At the PBE level, tetragonal WO3 (P4/nmm) shows a calculated widest gap in the density of states around EF of 0.578 eV and a calculated occupied-unoccupied gap of 0.578 eV. When WO3 (P21/c) is measured, the band gap is 2.75 eV.
According to PBEsol, C1 Ge2 Si2 (R3m) has a lattice parameter along the a axis of 3.599 Å and a lattice parameter c of 45.29 Å.
At the PBEsol level, Al3 O6 Sc1(10-10) surface (P-3m1) (8.2 Å thick film) (remark: doubtful: it includes the strain energy of another functional's geometry) shows a surface energy σ of 1.44 J/m2.
At the PBEsol level, a sheet of TiSSe shows a lattice parameter along the a axis of 3.407 Å and a distance between the outermost atomic planes of 2.975 Å.
At the PBE+D3 level, K2NiF4-type Ba2PbO4 shows a calculated VBM–CBM gap of 1.52 eV. When it is measured, the band gap is 1.45 eV (powder, diffuse reflectance).
According to r²SCAN+rVV10, a two-dimensional crystal of beta-MgCl2 (P-3m1) (4L) has a calculated Eg^dir of 6.515 eV. Measurements on bulk MgCl2 (R-3m) find a band gap of 9.2 eV.
At the PET-MAD-S 1.6 (machine-learned potential) level, C7 Hf3 N1 Nb5 (Amm2) shows a bulk modulus of 262 GPa.
According to PBE, Ge1 Si7 Ta1 W3 (Cm) has an average DOS within approximately ±0.4 eV of the Fermi level of 0.220 states/eV per atom.
According to r2SCAN, a neutral Ga monovacancy in Al1 Ga2 N3 (Imm2) (cell size N_atoms = 30) has a total spin moment ms of the cell of 3 Bohr magnetons and a maximum local spin moment of 0.511 Bohr magnetons.
At the PET-OMAD-S (machine-learned potential) level, substitutional Ta on the Mo site in ordered W0.5Mo0.5O3 (P4mm) (1 of 4 replaced) shows an energy of substitution of -1.72 eV.
At the LDA level, ordered AlP0.4As0.6(100) surface (I-4m2) (4.0 Å thick film) shows an ionization energy of 5.86 eV.
At the HSEsol level, substitutional Ge on the Ga site (site 3 of 3) in Al3 As5 Ga3 Sb1 (P3m1) (with 11.1% germanium) shows a calculated occupied-unoccupied gap of 0.000 eV.
At the PBE level, Ag3 Bi1 In2 O6 (C2/m) (remark: doubtful) shows an electron band mass of 0.96 m_0.
At the PBE level, ordered W0.75Mo0.25O3 (Amm2) shows a calculated widest gap in the density of states around EF of 0.328 eV and a calculated occupied-unoccupied gap of 0.328 eV.
According to PBE+D3(BJ), ordered BiSbSe0.75S0.75Te1.5 (Pm) has a calculated density of 6.924 g cm⁻³, a mean NN distance of 2.935 Å, a lattice parameter along the a axis of 7.220 Å, a length of lattice vector b of 4.170 Å, a lattice parameter c of 19.44 Å and a β angle of the conventional unit cell of 97.11 deg.
At the PBE+D3(BJ) level, a two-dimensional crystal of Hf2 S4 Se2 Zr1 (C2/m) (2L) shows a cleavage energy Ecl of 0.42 J/m2.
At the PBE level, substitutional Pb on the Al site in Al1 B2 P3 (P3m1) (1 of 4 replaced) shows a lattice parameter along the a axis of 3.395 Å, a lattice parameter c of 8.908 Å, an average distance from the dopant site to its 4 nearest neighbors of 2.566 Å and a change in average atomic volume of 1.821 %.
At the LDA level, the (11-20) surface of GaAlP2 (P3m1) (9.6 Å film) (remark: doubtful: it includes the strain energy of another functional's geometry) shows a surface energy σ of 0.94 J/m2.
At the PBEsol level, Ba2 O12 Pb1 Sn1 Sr2 Zr2 (P-4m2) (remark: doubtful: the cell and its end members may not have kept one structure) shows a mixing energy relative to BaSrZrSnO6 and BaSrZrPbO6 in the P42/mmc structure of 1.265 meV/atom.
At the PBEsol level, a (100) film of MgZn2Te3 (about 11 Å thick ({110} on the underlying cubic axes), with Se for the outermost Te) shows a conduction band minimum below the vacuum level of 3.89 eV.
At the HSE06 level, ordered Sn0.5Ge0.5O2(001) surface (P2/c) (5.1 Å thick film) shows a conduction band minimum below the vacuum level of 5.50 eV.
According to PBE, substitutional Ba on the Y site in In1 N5 Sc3 Y1 (I4mm) (1 of 5 replaced) has a calculated widest gap in the density of states around EF of 0.409 eV and a calculated occupied-unoccupied gap of 0.000 eV.
According to LDA, Al2 Cu1 Ni1 (P4/mmm) has a formation energy of -0.46 eV/atom.
According to PBE+D3(BJ), ordered GaTe0.5Se0.5 (P-6m2) has a lattice parameter along the a axis of 3.935 Å and a lattice parameter c of 16.43 Å.
According to PBE, the (010) surface of TaW2Mo2 (Fmm2) (6.8 Å film) has a workfunction of 4.77 eV.
At the PBE level, a two-dimensional crystal of Cd1 Ge1 Se3 (R3m) (2L) shows an average DOS within approximately ±0.2 eV of the Fermi level of 0.575 states/eV per atom.
According to RPBE, the (11-20) surface of Cd3SSe2 (P-3m1) (3.9 Å film) has a conduction band minimum below the vacuum level of 3.91 eV.
According to PBE, In2 S3(10-11) surface (R-3c) (11.0 Å thick film) has a conduction band minimum below the vacuum level of 5.30 eV.
At the PBEsol level, K2 Rb2 S4 Se1 (Cmm2) (remark: doubtful: it includes the strain energy of another functional's geometry) shows a formation energy of -0.69 eV/atom.
At the RPBE level, Al1 Cu3 In2 O6(100) surface (C2/m) (15.2 Å thick film) (remark: doubtful: it includes the strain energy of another functional's geometry) shows a surface energy σ of 1.03 J/m2.
At the PBE+D3(BJ) level, ordered SnS1.5Te0.5 (P3m1) shows a lattice parameter along the a axis of 3.743 Å and a lattice parameter c of 12.08 Å.
According to PBEsol, substitutional O on the N site (site 2 of 3) in B4 N3 P1 (Cm) (1 of 15 replaced) has a lattice parameter along the a axis of 5.915 Å, a length of lattice vector b of 2.560 Å, a lattice parameter c of 9.299 Å, an average distance from the dopant site to its 3 nearest neighbors of 1.504 Å and a change in average atomic volume of -0.899 %.